{"compound": "zinc iron oxide (ZnFe₂O₄)", "space_group": "I4₁/amd, No. 141", "method": "DFT (PBEsol)", "remark": "doubtful", "volume per atom [Å³ per atom]": 10, "measured": "ZnFe2O4 (Fd-3m): volume 10.74 Å³/atom (diffraction)"}
{"compound": "C2CdN2Se2", "space_group": "P21/c", "method": "r²SCAN+D3(BJ)", "volume per atom [Å³ per atom]": 20}
{"compound": "CaMg", "space_group": "Pm-3m", "method": "DFT (PBEsol)", "volume per atom [Å³ per atom]": 30}
{"compound": "CrFe₃", "space_group": "P4/mmm, No. 123", "method": "DFT (PBEsol)", "volume per atom [Å³ per atom]": 11}